Simulation summary

GeSi2 (I41/amd), +0.8% biaxial strain in the (001) plane | HSEsol | calculated band gap Eg 0.9 eV
Nb3SSe7W (No. 156) | r²SCAN+D3(BJ) | enthalpy of formation -0.9 eV/atom
CrN3Sc2 (No. 12) | optPBE-vdW | cell volume per atom 11 A^3/atom
Hf2Se2Te4Zr (No. 156) | DFT-LDA | density of states N(E) averaged over approximately EF ± 0.2 eV 0.295 states/eV per atom
MnPtNi4 (Cmmm), +1.5% uniaxial strain along [100], other dimensions held | SevenNet-l3i5 (machine-learned potential) | elastic strain energy 2.116 meV per atom | uniaxial stress σ (positive in tension) 3.737 GPa
Rb3ScCl6 (R-3) | DFT (PBEsol) (remark: doubtful) | electron band mass 3.49 m0
MgHg4Se5 (I-4m2), on the lattice of MgHg4S5 | HSE06 hybrid DFT | calculated band gap Eg 0.7 eV
ordered HgSi0.25Ge0.75 (No. 160), with the lattice vectors of Sn4SiGe3 | PET-OMat-S (machine-learned potential) (remark: without LO-TO splitting) | highest Γ-point phonon frequency 281 cm-1
LaCo2As2 (Fmmm) | WC | calculated band gap Eg 0.0 eV
TiWCoCu (Pmmm), +1% uniaxial strain along [001] | HISS (remark: without LO-TO splitting) | highest Γ-point phonon frequency 356 cm-1
Co2FeIr6 (No. 162) | DFT (PBEsol) (remark: not the ground state) | magnetic moment per atom 0.6 μ_B/atom
NbRuTa (No. 69) | DFT-LDA (remark: doubtful: it includes the strain energy of another functional's geometry) | enthalpy of formation 0.0 eV/atom
CuInPdTi (No. 216) | PET-OMat-S (machine-learned potential) (remark: without LO-TO splitting) | highest Γ-point phonon frequency 191 cm-1
H6LiLuRu (No. 216) | DFT (PBEsol) | bulk elastic modulus 80 GPa
GaInO6Sc2 (No. 164) | vdW-DF-C09 (remark: doubtful: it includes the strain energy of another functional's geometry) | enthalpy of formation -2.7 eV/atom
Pt2Si (diplatinum silicide) (No. 139), +2% [001] uniaxial strain, lateral dimensions fixed | DFT (PBEsol) (remark: without LO-TO splitting) | highest Γ-point phonon frequency 326 cm-1
MgCN2 (R-3m) | HSE06 hybrid DFT | cell volume per atom 11 A^3/atom
BrCl2Cs2Cu2I (No. 38), ε_[001] = +1.5%, uniaxial | optPBE-vdW | calculated band gap Eg 1.7 eV
CoMo3 (No. 71), +1% [001] uniaxial strain, lateral dimensions fixed | EAM (force field) | elastic strain energy 1.308 meV per atom | uniaxial stress σ (positive in tension) 2.797 GPa
Li7P (Fm-3m) | LDA (VWN) | density of states N(E) averaged over approximately EF ± 0.2 eV 0.401 states/eV per atom
AcLuNa2S4 (No. 10) | MACE-MPA-0+D3(BJ) (machine-learned potential) (remark: without LO-TO splitting) | highest Γ-point phonon frequency 286 cm-1
In2OTi6 (No. 225) | DFT-LDA | cell volume per atom 15 A^3/atom
Cu2S3TeV (No. 8), ε_biax = +1.5% in the (001) plane, all other strains zero | PBEsol+DMFT | calculated band gap Eg 0.0 eV
Se (selenium) (No. 12), under 4 GPa pressure | vdW-DF | cell volume per atom 28 A^3/atom; vs measured: Se (P21/c) at ambient pressure: volume = 29.81 Å³/atom (299 K, diffraction)
Ag2CdGeSe3Te (No. 8) | DFT (PBEsol) | enthalpy of formation -0.2 eV/atom
C2Ge2Mo3Ti (No. 156) | r2SCAN meta-GGA | electron-phonon resistivity at 300 K 42 uOhm cm
Al2MoTi3 (No. 123) | r²SCAN+rVV10 | density of states N(E) averaged over approximately EF ± 0.2 eV 0.602 states/eV per atom
AuInSn2 (No. 123) | DFT (PBEsol) | bulk elastic modulus 69 GPa
Cd2MgS3 (No. 156) | PET-OMAD-S (machine-learned potential) | lowest Γ-point phonon frequency excluding acoustic modes (imaginary reported as negative) 26.92 cm-1
BaMg2O3 (No. 71), under 12 GPa pressure | r²SCAN+D3(BJ) | lowest Γ-point phonon frequency excluding acoustic modes (imaginary reported as negative) 140.6 cm-1 | average ε∞ 3.572 | static refractive index n(0) averaged over directions 1.890
BeTe2Zn (No. 31) | DFT-LDA (remark: doubtful: it includes the strain energy of another functional's geometry) | energy relative to the P-4m2 phase -4.58 meV per atom
BGaInP3 (No. 156), ε_[0001] = -3%, uniaxial | GW (G0W0@PBEsol) | calculated Eg (direct) 0.624 eV